{"formula": "CuAu-ordered Ga₀.₅Al₀.₅N", "case": "uniaxial strain ∥ [001]: +3%", "xc": "DFT (PBE)", "remark": "without LO-TO splitting", "highest Γ-point phonon frequency [1/cm]": 671}
{"formula": "hexagonal close-packed Ni", "case": "under biaxial strain of -0.8% in the (11-20) plane", "xc": "DFT (PBEsol)", "remark": "without LO-TO splitting", "highest Γ-point phonon frequency [1/cm]": 316}
{"formula": "InS", "sg": "C2/m, #12", "case": "under biaxial strain of -1% in the (001) plane", "xc": "PBE+D3(BJ)", "remark": "without LO-TO splitting", "highest Γ-point phonon frequency [1/cm]": 294, "experimental value": "unstrained InS (Pnnm): highest zone-centre phonon = 317.6 cm⁻¹ (single crystal, 300 K, Raman scattering)"}
{"formula": "BeZnS₂", "sg": "I-42d, #122", "xc": "SevenNet-0 (machine-learned potential)", "remark": "without LO-TO splitting", "highest Γ-point phonon frequency [1/cm]": 526}